| Formula | Symmetry | Case | Functional | Remark | Result | measured |
|---|---|---|---|---|---|---|
| rhombohedral NbCu4 | R-3m | - | r2SCAN | - | electronic DOS in a window of about ±0.2 eV centered on the Fermi energy 0.432 states/eV per atom | - |
| tetragonal Ag5HCl4 | I4/mmm | in the unit cell of Na5HCl4 | PBE0 | - | calculated smallest direct gap 2.958 eV | - |
| cubic Ba2IrO6 | Fm-3m | biaxially strained by +3% in the (110) plane | HISS | doubtful: the cell isn't fully relaxed | volume 16 A^3/atom | - |
| orthorhombic ScHfNi4Si2 | Amm2 | - | PBEsol | - | volume 13 A^3/atom | - |
| hexagonal Rh5Pt | P-62m | in the unit cell of Pd5Pt | r²SCAN-L | - | electronic DOS in a window of about ±0.2 eV centered on the Fermi energy 2.101 states/eV per atom | - |
| hexagonal TlBr2I | P63/mmc | - | MVS | - | conduction-band effective mass 1.02 m_e | - |
| hexagonal Mg4Pt2GaGe | P-6m2 | - | PBEsol | - | electronic DOS in a window of about ±0.2 eV centered on the Fermi energy 0.167 states/eV per atom | - |
| epsilon-In2S3 | - | +0.5% [11-20] uniaxial strain | r2SCAN | - | volume 22 A^3/atom | unstrained In2S3 (R-3c): volume = 21.83 Å³/atom (diffraction) |
| orthorhombic Mo2TaSnS8 | Amm2 | - | r²SCAN+D3(BJ) | doubtful: it includes the strain energy of another functional's geometry | ΔE_f -0.7 eV/atom | - |
| monoclinic MnRh2WO8 | P2/m | - | OFR2 | doubtful: it includes the strain energy of another functional's geometry | ΔE_f -1.5 eV/atom | - |
| tetragonal Zr2Ta5 | I4/mmm | in the unit cell of Ti2Ta5 | GAM | - | electronic DOS in a window of about ±0.2 eV centered on the Fermi energy 1.349 states/eV per atom | - |
| monoclinic K2Ga2As3 | P21/c | under uniaxial strain of +2.25% in the [100] direction, other dimensions fixed | PBEsol | - | calculated energy band gap 1.0 eV | - |
| monoclinic Ge2PN3 | P21 | - | PBEsol | - | conduction-band effective mass 0.60 m_e | - |
| Ta4Ir | I4/m | - | SevenNet-0 (machine-learned potential) | - | wavenumber of the lowest-lying optical phonon at the Brillouin zone centre (negative if imaginary) 73.10 cm⁻¹ | - |
| Sn2Si5C4Ge3 | R3m | at 1 GPa | r²SCAN+rVV10 | - | electronic DOS in a window of about ±0.4 eV centered on the Fermi energy 0.174 states/eV per atom | - |
| tetragonal BaRu2GeP | I4mm | - | PET-OMAD-S (machine-learned potential) | without LO-TO splitting | highest phonon wavenumber at q = 0 (without LO–TO splitting) 367 cm⁻¹ | - |
| tetragonal LiNbIrAl | P-42m | biaxially strained by +0.8% in the (100) plane | PBEsol | - | calculated energy band gap 0.0 eV | - |
| MoFeIrGe | R3m | - | r2SCAN | - | ΔE_f -0.1 eV/atom | - |
| triclinic CoMn2NbO6 | P1 | - | r2SCAN | - | largest atomic spin magnetic moment 4.221 μB | - |
| tetragonal Mg5NiIn | P4/mmm | biaxially strained by -0.75% in the (001) plane | N12 | - | electronic DOS in a window of about ±0.2 eV centered on the Fermi energy 0.383 states/eV per atom; mean in-plane stress σ_∥ (positive = tensile) -0.276 GPa | - |
| triclinic C20H20AsF6O4S12 | P-1 | external pressure of 1 GPa | rVV10 | - | volume 11 A^3/atom | C20H20AsF6O4S12 (P-1) at ambient pressure: volume = 12.47 Å³/atom (293 K, diffraction) |
| orthorhombic Co4PtCu | Pmm2 | - | HSE12 | doubtful: the cell isn't fully relaxed | electronic DOS in a window of about ±0.2 eV centered on the Fermi energy 0.253 states/eV per atom; electron spin polarization in an energy window around E_F -9.30 %; largest atomic spin magnetic moment 2.459 μB | - |
| trigonal SnPdTe3Se | P3m1 | biaxially strained by +1.5% in the (0001) plane | MACE-MPA-0 (machine-learned potential) | - | elastic strain energy 2.484 meV atom⁻¹; mean in-plane stress σ_∥ (positive = tensile) 0.982 GPa | - |
| orthorhombic CrTiH5 | Immm | - | r2SCAN | - | total magnetic moment per atom 0.4 μB per atom | - |